We ran HSE06@PBE on a (11-20) slab of rosiaite-type PbSb2O6 (5.4 Å thick film) and found that its calculated band gap is 3.94 eV. When PbSb2O6 (P-31m) is measured, the optical gap is 3.54 eV (taking the edge as indirect, at an unstated temperature, by diffuse reflectance, on a powder).
When a neutral lanthanum monovacancy in LaYO3 in P2_1/m, no. 11 (supercell of 30 atoms) is calculated with DFT (LDA), the average displacement of first-nearest-neighbor atoms away from the defect site is 0.235 Å and the largest atomic shift in the host crystal is 0.731 Å.
We ran DFT-PBEsol on the (111) surface of Ag3Zn in Pm-3m (4.6 Å film) and found that its electronic density of states near the Fermi level (within about 0.2 eV) is 0.334 states/eV per atom.
We ran SCAN on a phosphorus dopant on a tellurium site in PtTe in R-3m, no. 166 (12.5% P-doped, under +1% (0001) epitaxial strain) and found that its electronic density of states near the Fermi level (within about 0.4 eV) is 0.427 states/eV per atom.
When Nb2Se3SBr4 in Cm is calculated with SCAN (remark: doubtful), the me* is 1.41 m₀.
We ran DFT-PBEsol on ZnSiN2 in P3m1 and found that its calculated smallest valence-to-conduction band gap at the same k-point is 0.768 eV.
When a (100) slab of YVAs4 in Pmn2_1, no. 31 (5.3 Å thick film) is calculated with DFT (LDA), the E_surf is 1.09 J/m2.
We ran DFT-PBEsol on HfCoNiSi2 in I-4m2, no. 119 and found that its electronic density of states near the Fermi level (within about 0.4 eV) is 0.628 states/eV per atom, its degree of spin polarisation around EF is 1.05 % and its maximum atom-resolved spin moment is 0.368 μB.
When an atomically thin sheet of InGaSSe in P3m1, no. 156 (thickness 1 layer) is calculated with PET-OMAD-S+D3(BJ) (machine-learned potential), the cleaving energy is 0.52 J/m2.
We ran DFT (LDA) on Ba2ZrNbO6 in Fm-3m, no. 225 (remark: doubtful) and found that its electronic density of states near the Fermi level (within about 0.4 eV) is 0.207 states/eV per atom.
We ran DFT (LDA) on CsNa2 in P6_3/mmc, no. 194 and found that its mean atomic volume is 48.7 Å^3/atom.
When a neutral tungsten-on-tellurium antisite defect (site 5 of 7) in WMo3SeTe7 in P3m1, no. 156 (supercell of 36 atoms) is calculated with DFT-HSE06, the calculated width of the largest electronic gap close to EF is 0.372 eV and the calculated E_LUMO − E_HOMO is 0.000 eV.
We ran PBE+D3(BJ) on an atomically thin sheet of Hg2GeO4 in Fddd, no. 70 (2L) (remark: doubtful) and found that its cleaving energy is 0.69 J/m2.
We ran DFT-PBEsol on a (11-20) slab of In2GaAlN4 in R3m, no. 160 (6.7 Å thick film) and found that its E_surf is 1.47 J/m2.
We ran DFT-PBE on a neutral In vacancy (site 2 of 2) in In2GaP3 in P3m1 (24-atom cell, from the pure elements) (remark: doubtful: it includes the strain energy of another functional's geometry) and found that its defect formation energy is 3.44 eV.
We ran PET-MAD-S 1.6 (machine-learned potential) on ordered GaAs0.75P0.25 in P-43m, no. 215 and found that its VRH shear modulus G is 42.43 GPa, its Young's modulus (Voigt–Reuss–Hill average) is 104.7 GPa, its GaP–GaAs mixing energy (F-43m endmembers as reference) is 7.113 meV/atom, its Poisson's ratio (Voigt–Reuss–Hill average) is 0.234, its empirically predicted hardness HV is 6.407 GPa and its longitudinal acoustic velocity (polycrystalline average) is 4.941 km/s.
We ran r2SCAN+D4 on a (100) slab of MgO in P4_2/mnm, no. 136 (13.9 Å thick film) (remark: doubtful: it includes the strain energy of another functional's geometry) and found that its E_surf is 1.09 J/m2. In the lab, MgO (Fm-3m) shows a surface energy of 1.2 J/m² ((100) face, fracture energy, fracture experiments).
We ran WC on the (100) surface of cotunnite (PbCl2) in Pnma (11.3 Å film) and found that its calculated smallest valence-to-conduction band gap at the same k-point is 2.908 eV. Measurements on bulk PbCl2 (orthorhombic, Pnma) find a band gap of 4.86 eV (5 K, from n=1 and n=2 excitons, assumed hydrogenic, exciton series).
When Fe2Co3Ni3 in P-4m2, no. 115 is calculated with DFT-PBE, the heat of formation is -0.06 eV/atom.
We ran LAK on an atomically thin sheet of Bi3Sb3Se5S4 (remark: doubtful: it includes the strain energy of another functional's geometry) and found that its heat of formation is -0.27 eV/atom.
We ran PET-OMat-S (machine-learned potential) on HfTa2Si9C12 in P31m, no. 157 and found that its mean atomic volume is 11.6 Å^3/atom.
When a (100) slab of ZrGeO4 in I-4m2, no. 119 (5.8 Å thick film) is calculated with DFT-PBE, the calculated band gap is 2.49 eV.
We ran DFT-PBEsol on Pb6Zr3Ti3O16Cl2 in Cm, no. 8 (middle impurity pair) and found that its a is 12.34 Å, its lattice parameter b is 7.925 Å, its c-axis lattice parameter is 9.346 Å and its minimum Cl–Cl separation is 3.970 Å.
We ran DFT-PBE on a (100) slab of rutile VO2 (9.2 Å thick film) and found that its mean NN distance is 1.843 Å, its extent of the slab's atomic coordinates along the surface normal is 8.849 Å and its closest atom–atom distance is 1.756 Å.
When a neutral aluminum monovacancy in ordered Ga0.5Al0.5Sb in C2/m, no. 12 (supercell of 32 atoms) is calculated with DFT-PBE, the electronic density of states near the Fermi level (within about 0.4 eV) is 0.412 states/eV per atom.
When LaCuAl3 in I4mm, no. 107 is calculated with DFT-r2SCAN (remark: doubtful: it includes the strain energy of another functional's geometry), the heat of formation is -0.52 eV/atom.
We ran DFT (LDA) on Bi2Sb2Se3Te3 in Cm, no. 8 (remark: doubtful: it relaxed to a cell whose proportions differ from the given one's by over 8%) and found that its mean atomic volume is 29.5 Å^3/atom.
We ran SevenNet-0 (machine-learned potential) on a manganese dopant on a titanium site in Ta2TiMoC2 in P3m1, no. 156 (1 out of 4) and found that its substitution energy is 1.72 eV.
We ran DFT-PBE on a (100) slab of CsLiTeO4 in I-4, no. 82 (12.1 Å thick film) and found that its calculated smallest valence-to-conduction band gap at the same k-point is 2.686 eV.
We ran DFT-r2SCAN on CsPbI2Cl in P4/mmm, no. 123 and found that its crystal density is 4.540 g/cc, its mean NN distance is 3.258 Å, its a is 6.386 Å, its c-axis lattice parameter is 5.644 Å, its average bond length from Cl to its 2 closest atoms is 2.822 Å and its average bond length from I to its 2 closest atoms is 3.193 Å.
We ran DFT (LDA) on an atomically thin sheet of PbPTe3 and found that its EA is 4.42 eV.
We ran DFT-PBE on the (010) surface of InGaN2 in Pmc21 (11.8 Å film) and found that its EA is 4.62 eV.